Formula	Symmetry	System	Method	Calculated smallest direct gap [eV]	measured
InGeS3	C2/m	nanosheet, 1 layer	rVV10	1.043	-
(11-20) ordered In0.25Ga0.75As0.25Sb0.75 surface	R3m	10.8 Å film	HISS	1.271	-
CdZn2Se2Te	P3m1	(11-20) surface, 8.4 Å film	rev-vdW-DF2	1.571	-
(11-20) PbMg2S3 surface	P-3m1	7.6 Å film	HLE17	2.348	-
InGa4P2As3	I-4m2	(100) surface, 8.0 Å film	HSE06	1.955	-
Na3Ca2TaO6	Fddd	(001) surface, 9.8 Å film	optB88-vdW	2.642	-
LiAlSe2	I-42d	-	LAK	3.783	LiAlSe2 (Pna21): band gap 3.6 eV (powder, optical band gap)
(010) CaP4 surface	P2_1/c	12.9 Å film	PBEsol	0.941	-